Calculated properties

Ba2GdInSe5 (Cmc21) by r2SCANh → m_spin(Gd) 7.01 μB
Bi6Cu3S10I (Pnma) by HSEsol → calculated min. direct gap 1.37 eV
hcp scandium by revTPSS → unit-cell edge length a 3.297 angstrom, unit-cell parameter c 5.134 angstrom; vs experimental value: a = 3.309, c = 5.273 Å (α)
CsGeB3O7 (Pna21) by r2SCANh → cell volume per atom 13.7 Å³ per atom; vs experimental value: volume 13.69 Å³/atom (293 K, diffraction)